Simulation summary

When 3R-MoSSe [R3m] is calculated with vdW-DF-C09, the computed band-gap energy is 0.7 eV. As measured, MoSSe (P3m1) has a band gap of 1.96 eV (film, 1 layer, 13 K, scanning tunnelling spectroscopy).

When Hf3Al3C5 [P63/mmc] (-2% biaxial strain in the (0001) plane) is calculated with CHGNet 0.3.0 (machine-learned potential), the strain energy is 9.191 meV/atom and the mean in-plane stress (negative in compression) is -6.616 GPa.

We ran DFT-PBE on rhombohedral AgSbTi<sub>2</sub>O<sub>6</sub> [R3] and found that its cell length a is 5.209 Å, its lattice parameter c is 17.48 Å, its ρ is 5.109 g/cc, its mean nearest-neighbour (NN) spacing is 1.986 Å, its shortest O–neighbor distance in the first coordination shell is 1.867 Å and its longest O–neighbour distance in the first coordination sphere is 2.126 Å.

When trigonal CoPdNiSi<sub>6</sub> [P3m1] is calculated with DFT (LDA) (remark: doubtful: it includes the strain energy of another functional's geometry), the ΔH<sub>f</sub> is -0.5 eV per atom.

When NbW2MoSi8 [P2/m] (+1% biaxial strain in the (010) plane) is calculated with DFT (LDA) (remark: doubtful), the strain energy is 3.572 meV/atom.

We ran DFT-PBE on a two-dimensional crystal of MoSe<sub>2</sub> and found that its mean nearest-neighbour (NN) spacing is 2.543 Å, its thickness d from the bottommost to the topmost atom is 3.340 Å, its cell length a is 3.321 Å and its average nearest-neighbor distance at the 3-coordinate Se site is 2.543 Å.

When WMoTe4 [P-6m2] (-0.8% uniaxial strain along [1-100]) is calculated with rVV10 (remark: without LO-TO splitting), the highest-frequency Γ mode without LO–TO splitting is 272 1/cm.

We ran DFT-PBE on monoclinic Y<sub>2</sub>C<sub>2</sub>N<sub>4</sub>O [C2/c] (-0.5% (001) biaxial strain) and found that its longest C–neighbour distance in the first coordination sphere is 1.239 Å and its lattice strain perpendicular to the (001) planes is 0.356 %.

We ran vdW-DF-cx on NiCuZn2 [Pmmm] (+2.4% biaxial strain in the (010) plane) (remark: without LO-TO splitting) and found that its highest-frequency Γ mode without LO–TO splitting is 258 1/cm.

We ran DFT (LDA) on orthorhombic WCoCuAl [Pmm2] and found that its electronic density of states near the Fermi level (within about 0.2 eV) is 0.585 states/eV per atom and its mean carrier speed at the Fermi energy is 3.514 10⁵ m/s.

We ran DFT-r2SCAN on monoclinic ordered In<sub>2</sub>S<sub>2.5</sub>Se<sub>0.5</sub> [C2] and found that its softest optical mode frequency at q = 0 (negative if unstable) is 60.60 1/cm.

When tetragonal CdZn<sub>2</sub>S<sub>2</sub>Se [I-4m2] (uniaxial strain ε = -1% along [100]) is calculated with DFT-PBEsol, the strain energy is 0.544 meV/atom and the axial stress under uniaxial loading (tensile positive) is -0.745 GPa.